Computed values

MgCd2S3 (I-4m2), +1% uniaxial strain along [001] | DFT (r2SCAN) | lattice constant a 4.095 Å | lattice constant c 17.52 Å | density 3.903 g/cm³ | mean distance to the nearest neighbour 2.499 Å | shortest distance from S to its first shell of neighbours 2.454 Å | longest distance from S to its first shell of neighbours 2.548 Å
zinc-blende aluminum antimonide | hybrid DFT (HSE06) | lattice constant a 6.169 Å | density 4.208 g/cm³ | mean distance to the nearest neighbour 2.671 Å | shortest distance from Al to its first shell of neighbours 2.671 Å | longest distance from Al to its first shell of neighbours 2.671 Å; vs observed: a = 6.1 Å (zinc blende), density 4.26 g/cm³ (300 K)
MgCdInBi (Pmmm) | DFT (r2SCAN) | lattice constant a 4.343 Å | lattice constant b 4.438 Å | lattice constant c 5.280 Å | density 7.515 g/cm³ | mean distance to the nearest neighbour 3.105 Å | shortest distance from Cd to its first shell of neighbours 3.105 Å
In3Ga2P4As (Imm2), (001) in-plane biaxial strain of -1% | hybrid DFT (HSE06) | lattice constant a 4.023 Å | lattice constant b 4.032 Å | lattice constant c 29.29 Å | density 4.773 g/cm³ | mean distance to the nearest neighbour 2.458 Å | shortest distance from In to its first shell of neighbours 2.528 Å
lanthanum lutetium oxide (P3m1), under an applied pressure of 12 GPa | DFT (PBEsol) | lattice constant a 3.692 Å | lattice constant c 5.599 Å | density 9.093 g/cm³ | mean distance to the nearest neighbour 2.229 Å | shortest distance from La to its first shell of neighbours 2.278 Å | longest distance from La to its first shell of neighbours 2.516 Å
Ga2AsSb (P3m1) | DFT (r2SCAN) | lattice constant a 4.165 Å | lattice constant c 13.73 Å | density 5.410 g/cm³ | mean distance to the nearest neighbour 2.523 Å | shortest distance from Ga to its first shell of neighbours 2.461 Å | longest distance from Ga to its first shell of neighbours 2.666 Å
dicalcium cuprate (Immm), uniaxial strain ε = +1.5% along [001] | DFT (r2SCAN) | lattice constant a 3.239 Å | lattice constant b 3.761 Å | lattice constant c 12.28 Å | density 4.255 g/cm³ | mean distance to the nearest neighbour 2.063 Å | shortest distance from O to its first shell of neighbours 1.881 Å; vs observed: Ca2CuO3 (Immm): a = 3.259, b = 3.779, c = 12.239 Å (diffraction, on the paper's own axes); unstrained Ca2CuO3 (Immm): density 4.21 g/cm³ (single crystal, X-ray density)
Pb6STe5 (P-3m1) | DFT (r2SCAN) | lattice constant a 4.554 Å | lattice constant c 22.29 Å | density 7.936 g/cm³ | mean distance to the nearest neighbour 3.203 Å
MgZrBi (P4/nmm) | DFT (r2SCAN) | lattice constant a 4.404 Å | lattice constant c 7.555 Å | density 7.354 g/cm³ | mean distance to the nearest neighbour 3.022 Å | mean distance from Mg to its 9 nearest neighbours 3.146 Å
Mg2Zn3Te5 (I-4m2), uniaxial strain ε = +1.5% along [110] | DFT (r2SCAN) | lattice constant a 4.429 Å | lattice constant c 31.34 Å | density 4.770 g/cm³ | mean distance to the nearest neighbour 2.692 Å | shortest distance from Zn to its first shell of neighbours 2.668 Å | longest distance from Zn to its first shell of neighbours 2.671 Å
MoFe3Si2 (P4/mmm) | DFT (r2SCAN) | lattice constant a 2.715 Å | lattice constant c 8.961 Å | density 8.038 g/cm³ | mean distance to the nearest neighbour 2.382 Å | shortest distance from Mo to its first shell of neighbours 2.617 Å | longest distance from Mo to its first shell of neighbours 2.715 Å
LaTiAlGe2 (I-4m2) | DFT (r2SCAN) | lattice constant a 4.110 Å | lattice constant c 12.03 Å | density 5.867 g/cm³ | mean distance to the nearest neighbour 2.737 Å
ScInN2 (R-3m) | DFT (PBEsol) | lattice constant a 3.246 Å | lattice constant c 15.54 Å | density 6.597 g/cm³ | mean distance to the nearest neighbour 2.260 Å | shortest distance from N to its first shell of neighbours 2.241 Å | longest distance from N to its first shell of neighbours 2.317 Å
Sr2MnO2Cl2 (I4/mmm), uniaxial strain ε = -0.8% along [001] | DFT (r2SCAN) | lattice constant a 4.158 Å | lattice constant c 15.01 Å | density 4.262 g/cm³ | mean distance to the nearest neighbour 2.429 Å | shortest distance from Mn to its first shell of neighbours 2.079 Å | longest distance from Mn to its first shell of neighbours 2.079 Å; vs observed: unstrained Sr2MnO2Cl2 (I4/mmm): a = 4.092, c = 14.938 Å (150 K, neutron powder diffraction)
Ti2Pt2GeSi (R3m), uniaxial strain ε = -2.25% along [0001] | DFT (r2SCAN) | lattice constant a 4.203 Å | lattice constant c 20.03 Å | density 9.536 g/cm³ | mean distance to the nearest neighbour 2.512 Å | shortest distance from Si to its first shell of neighbours 2.486 Å | longest distance from Si to its first shell of neighbours 2.549 Å
CdZnHg4Se4Te2 (Cm), under an applied pressure of 4 GPa | DFT (PBEsol) | lattice constant a 7.368 Å | lattice constant b 12.77 Å | lattice constant c 6.987 Å | density 7.835 g/cm³ | mean distance to the nearest neighbour 2.534 Å | mean distance from the Cd site to its 4 nearest neighbours 2.588 Å
Ba4B2O6BrCl (P3m1) | DFT (r2SCAN) | lattice constant a 5.511 Å | lattice constant c 10.92 Å | density 4.520 g/cm³ | mean distance to the nearest neighbour 2.038 Å
Mo2IrRh (P4/mmm), (001) in-plane biaxial strain of +0.8% | DFT (r2SCAN) | lattice constant a 3.908 Å | lattice constant c 3.866 Å | density 13.70 g/cm³ | mean distance to the nearest neighbour 2.748 Å | shortest distance from Mo to its first shell of neighbours 2.748 Å | longest distance from Mo to its first shell of neighbours 2.763 Å
ScAlN2 (P-4m2), under an applied pressure of 3 GPa | DFT (PBEsol) | lattice constant a 3.235 Å | lattice constant c 4.624 Å | density 3.430 g/cm³ | mean distance to the nearest neighbour 1.956 Å | shortest distance from Al to its first shell of neighbours 1.921 Å | longest distance from Al to its first shell of neighbours 1.921 Å
TaMo6 (R-3m) | DFT (r2SCAN) | lattice constant a 4.483 Å | lattice constant c 19.21 Å | density 11.28 g/cm³ | mean distance to the nearest neighbour 2.714 Å | shortest distance from Ta to its first shell of neighbours 2.754 Å | longest distance from Ta to its first shell of neighbours 2.768 Å
ZnAlBO4 (I-4), (001) in-plane biaxial strain of -0.8% | DFT (r2SCAN) | lattice constant a 4.462 Å | lattice constant c 7.066 Å | density 3.946 g/cm³ | mean distance to the nearest neighbour 1.587 Å | shortest distance from Al to its first shell of neighbours 1.764 Å | longest distance from Al to its first shell of neighbours 1.764 Å
Cd4ZnSTe4 (R3m), -0.5% biaxial strain in the (11-20) plane | hybrid DFT (HSE06) | lattice constant a 4.471 Å | lattice constant c 54.84 Å | density 5.523 g/cm³ | mean distance to the nearest neighbour 2.692 Å | shortest distance from Zn to its first shell of neighbours 2.653 Å | longest distance from Zn to its first shell of neighbours 2.711 Å
InAl3N4 (R3m) | DFT (r2SCAN) | lattice constant a 3.191 Å | lattice constant c 31.68 Å | density 4.490 g/cm³ | mean distance to the nearest neighbour 1.908 Å
Cs2HgPo2 (P-1) | DFT (PBEsol) | lattice constant a 5.287 Å | lattice constant b 5.839 Å | lattice constant c 8.934 Å | density 5.717 g/cm³ | mean distance to the nearest neighbour 3.204 Å | mean distance from Hg to its 2 nearest neighbours 2.715 Å
SrAl2C2 (P-3m1), (0001) in-plane biaxial strain of +0.8% | DFT (r2SCAN) | lattice constant a 3.547 Å | lattice constant c 6.569 Å | density 3.843 g/cm³ | mean distance to the nearest neighbour 2.251 Å | shortest distance from Al to its first shell of neighbours 2.102 Å | longest distance from Al to its first shell of neighbours 2.130 Å
Rb2Zn2OSe2 (C2/m), -2% uniaxial strain along [100] | DFT (r2SCAN) | lattice constant a 12.10 Å | lattice constant b 4.090 Å | lattice constant c 7.819 Å | density 4.740 g/cm³ | mean distance to the nearest neighbour 2.366 Å | shortest distance from O to its first shell of neighbours 1.877 Å
K2Li2PtO4 (C2/m), uniaxial strain ε = +1% along [001] | hybrid DFT (HSE06) | lattice constant a 11.79 Å | lattice constant b 3.230 Å | lattice constant c 6.068 Å | density 5.354 g/cm³ | mean distance to the nearest neighbour 2.071 Å | shortest distance from O to its first shell of neighbours 1.836 Å
HZO (Pmn21) | DFT (r2SCAN) | lattice constant a 3.333 Å | lattice constant b 5.559 Å | lattice constant c 6.483 Å | density 9.226 g/cm³ | mean distance to the nearest neighbour 2.142 Å | shortest distance from Hf to its first shell of neighbours 2.131 Å
Ge2Sn4Se5Te (P3m1) | DFT (r2SCAN) | lattice constant a 4.166 Å | lattice constant c 21.82 Å | density 5.785 g/cm³ | mean distance to the nearest neighbour 2.811 Å | shortest distance from Ge to its first shell of neighbours 2.715 Å | longest distance from Ge to its first shell of neighbours 3.133 Å
Cd2SSe (R3m), (0001) in-plane biaxial strain of +3% | DFT (r2SCAN) | lattice constant a 4.375 Å | lattice constant c 20.30 Å | density 4.973 g/cm³ | mean distance to the nearest neighbour 2.600 Å | shortest distance from S to its first shell of neighbours 2.557 Å | longest distance from S to its first shell of neighbours 2.618 Å
Cu2SnS3 (Imm2), at 12 GPa | DFT (r2SCAN) | lattice constant a 3.734 Å | lattice constant b 11.05 Å | lattice constant c 5.154 Å | density 5.340 g/cm³ | mean distance to the nearest neighbour 2.223 Å | shortest distance from Cu to its first shell of neighbours 2.194 Å; vs observed: Cu2SnS3 (cubic, F-43m) at ambient pressure: density 4.69 g/cm³ (X-ray density)
tungsten diphosphide (Cmc21) | DFT (r2SCAN) | lattice constant a 3.182 Å | lattice constant b 11.17 Å | lattice constant c 4.991 Å | density 9.202 g/cm³ | mean distance to the nearest neighbour 2.267 Å | shortest distance from P to its first shell of neighbours 2.158 Å; vs observed: a = 3.164, c = 4.98 Å (orthorhombic Cmc2_1, powder X-ray diffraction, on the paper's own axes), density 9.17 g/cm³ (MoP2 type)